ScCuGe (P-62m): calculated and measured properties

Lattice constant c. Calculations give 3.961 Å with r2SCAN. In the lab it is 3.972 Å (Guinier powder X-ray diffraction).

Lattice constant a. Calculations give 6.499 Å with r2SCAN. Experiment gives 6.518 Å (Guinier powder X-ray diffraction).